Calculations on TiSiN2O in Cc with MACE-MPA-0+D3(BJ) (machine-learned potential) (remark: doubtful: it relaxed to a cell whose proportions differ from the given one's by over 8%) yield a B0 of 106 GPa. Calculations on the (101) surface of PdSi in P4/nmm (11.3 Å film) with LDA (remark: doubtful: it includes the strain energy of another functional's geometry) yield a surface formation energy of 1.70 J m-2. Calculations on a nanosheet of Hf2ZrSe4Te2 in C2/m (1 layer) with PBE+D3(BJ) (remark: doubtful) yield a DOS within ~0.2 eV of EF of 0.154 states/eV per atom. With PBEsol, we obtain for tetragonal ZrO2 a unit cell dimension a of 3.585 Å, a c-axis lattice parameter of 5.178 Å, a mass per unit volume of 6.149 g/cm³, a mean nearest-neighbor separation of 2.074 Å and a mean nearest-neighbour (NN) distance of zirconium for a coordination number of 4 of 2.074 Å. Experimentally, ZrO2 (P42/nmc) has a = 3.592, c = 5.179 Å (diffraction) and a density of 6.1 g/cm³ (tetragonal, theoretical density).